Simulation summary

BiSbSe2Te, 2D sheet, two layers, turned 180°, Se over Sb by HSEsol -> computed band gap 0.9 eV
hexagonal MoWRe6 (#187), 1 + 1 superlattice by GGA-PBEsol -> formation energy 0.1 eV per atom
iridium dioxide (IrO2), 2D sheet, two layers, turned 180°, O over a deeper O by GGA-PBEsol -> work function 6.4 eV
GST124 (GeSb2Te4), 2D sheet, two layers, parallel, Te over a deeper Te by LDA (remark: doubtful) -> work function 4.5 eV
BiSbSe3, sheet, two layers, parallel, Se over a deeper Se by r²SCAN+D3(BJ) -> binding energy of the two layers 0.315 J/m²
monoclinic Ir2Cu3Ni3 (#10), 1 + 1 superlattice by GGA-PBE -> formation energy 0.1 eV per atom
boron phosphide (BP), 2D sheet, two layers, parallel, B over B by HSE -> computed smallest direct gap 0.773 eV
ZrAsBr, 2D sheet by PBE+D3(BJ) -> lattice constant a 3.785 Å, mean distance to the nearest neighbour 2.693 Å, height between the outermost atoms 3.284 Å
AsSbSe2Te, 2D sheet, two layers, turned 180°, Se over As by HSE03 -> computed smallest direct gap 0.771 eV
CuPt-ordered Ga2PAs (#160) by GFN1-xTB (tight binding) -> volume 23 Å³ per atom
tetragonal WGeSi (#107) by LDA -> density of states within about 0.4 eV of the Fermi level 0.202 states/eV per atom
Zn2STe (P3m1) by GGA-PBE -> volume 25 Å³ per atom
carbon (C), 2D sheet by rev-vdW-DF2 (remark: doubtful) -> work function 4.4 eV
CuAu-ordered AlGaAs2 (#115) by GGA-PBEsol -> hole mass (harmonic mean over directions) 0.156 m_e
tetragonal Ni4GaGeAl2 (#123), 2 + 2 superlattice by GGA-PBE -> formation energy -0.4 eV per atom
orthorhombic Al2SbAs (#31), 2 + 2 superlattice by GGA-PBE -> formation energy -0.3 eV per atom
NiAuMgZn (P4/mmm), 1 + 1 superlattice by GGA-PBE -> density of states within about 0.4 eV of the Fermi level 0.439 states/eV per atom
orthorhombic AgPd (#47), 3 + 3 superlattice by GGA-PBE -> volume 16 Å³ per atom
orthorhombic TaNbW4 (#67), 2 + 2 superlattice by MACE-MPA-0 (machine-learned potential) -> shear modulus (Hill average) 115.1 GPa, Young's modulus (Hill average) 308.2 GPa, Poisson's ratio (Hill average) 0.339, longitudinal speed of sound in a polycrystal 5.326 km/s, transverse speed of sound in a polycrystal 2.626 km/s, elastic Debye temperature 343.1 K
rhombohedral TiCrCoNiSb2 (#160), 2 + 2 superlattice by GGA-PBEsol -> volume 16 Å³ per atom
Zn2PI, 2D sheet by HSE -> computed smallest direct gap 2.053 eV
orthorhombic zirconium titanate (ZrTiO4) (#18) by GW (G0W0@PBE) -> computed band gap 4.4 eV [experimental value: ZrTiO4 (alloy, Pbcn): band gap = 3.65 eV (diffuse reflectance at room temperature)]
tetragonal CuAuAgIn (#123), 1 + 1 superlattice by PET-MAD-S 1.6 (machine-learned potential) -> bulk modulus 96 GPa
rhombohedral MoSTe (#160) by HSE06@PBE -> computed band gap 0.7 eV